Computed values

When LiCO2 (P21/c) is measured, a = 3.4 Å (diffraction, on the paper's own axes). We ran r2SCAN on LiCO$_2$ [P2$_1$/c, no. 14] and found that its theoretical density is 2.289 g/cm³, its ⟨d$_{NN}$⟩ is 1.444 angstrom, its lattice parameter a is 3.186 angstrom, its b lattice parameter is 4.793 angstrom, its cell length c is 9.718 angstrom and its β (conventional cell) is 95.15 deg.
We ran PBEsol on Mo4Ag [I4/mmm] and found that its theoretical density is 10.37 g/cm³, its ⟨d$_{NN}$⟩ is 2.673 angstrom, its lattice parameter a is 3.164 angstrom, its cell length c is 15.74 angstrom and its average nearest-neighbor distance at the 14-coordinate Mo site is 2.906 angstrom.